First-principles data

stannite CZGS / DFT-HSE06 / calculated band gap 1.70 eV; vs experiment: band gap 2.25 eV (stannite, 300 K, direct)
In7BiSe20 (space group Cm, monoclinic) / G0W0 with spin-orbit coupling / calculated band gap 1.62 eV
ilmenite cadmium titanium oxide (space group R-3, rhombohedral) / DFT-HSE06 / calculated band gap 4.64 eV; vs experiment: CdTiO3 (R-3): band gap 3.98 eV (film, 125.07 nm, UV-Vis transmission)
magnesium hexafluorogermanate (MgGeF6) (space group R-3, rhombohedral) / DFT-HSE06 / calculated band gap 8.73 eV